CaCl2-type platinum(IV) oxide, ε_biax = -2.4% in the (001) plane; PBE (remark: without LO-TO splitting); highest-frequency Γ mode without LO–TO splitting 705 cm^-1 [experiment: unstrained PtO2 (α, P-3m1): highest zone-centre phonon 560 cm⁻¹ (Eg, highest of Raman-active modes only, Raman scattering)]
MgKCsSe2 (space group P-4m2), at p = 1.5 GPa; LDA; atomic volume 30.8 Å^3/atom
ordered Zn0.5Cd0.5Ga0.5Al1.5O4 (space group R3m); r2SCAN; lowest optical phonon frequency at Γ (imaginary shown as negative) 153.1 cm^-1
strontium aluminum tantalate (space group I4/m); GLLB-SC; theoretical band gap 6.24 eV
VTi2HfO8 (space group Pmmm); PBE; spin polarization near EF 91.60 %; maximum atom-resolved spin moment 1.005 μB
GeSi2O6 (space group C222), +2% uniaxial strain along [100]; HSE06+D3(BJ); theoretical smallest direct gap 6.253 eV
PtNiSi2 (space group Pmn21), -2.4% biaxial strain in the (001) plane; PET-OMat-S (machine-learned potential); elastic strain energy 13.01 meV/atom; mean in-plane stress (negative in compression) -6.323 GPa
Ru3MoLi4P4 (space group Amm2); PBE; density ρ 4.886 g/cc; ⟨dNN⟩ 2.436 angstrom; unit-cell parameter a 3.934 angstrom; lattice parameter b 7.862 angstrom; unit-cell parameter c 12.11 angstrom; Ru-site bond length averaged over the 4 nearest neighbours 2.373 angstrom
zinc-blende copper iodide; r2SCAN+D3(BJ); theoretical band gap 1.70 eV [experiment: band gap 3.12 eV]
Ga5AlN6 (space group Cm), +2.4% biaxial strain in the (010) plane, other dimensions held; PBEsol; theoretical smallest direct gap 1.635 eV
VNbO5 (space group Cm), [010]–[100] shear strain: +6.75%; PBE; conduction-band effective mass 1.60 m_e
Al2GaAs3 (space group P3m1), in the unit cell of GaAl2P3; PBE+D3; theoretical smallest direct gap 1.783 eV
aluminium phosphate tridymite (space group P63mc), ε_biax = +2.4% in the (0001) plane; PBE; theoretical smallest direct gap 5.104 eV
L12 Co3Ta (space group Pm-3m); PET-OMat-S (machine-learned potential); G_Hill 119.8 GPa; aggregate Young's modulus Y (VRH) 305.3 GPa; single-crystal elastic constant C11 323.9 GPa; single-crystal elastic constant C12 176.2 GPa; single-crystal elastic constant C44 165.6 GPa; polycrystalline Poisson's ratio ν (Hill average) 0.274
VNbTa (space group Imma); PET-OMat-S (machine-learned potential); atomic volume 17.0 Å^3/atom
AgPdMg2 (space group P4/mmm), ε_biax = +2.4% in the (110) plane; PET-OMat-S (machine-learned potential); elastic strain energy 7.337 meV/atom; mean in-plane stress (negative in compression) 2.675 GPa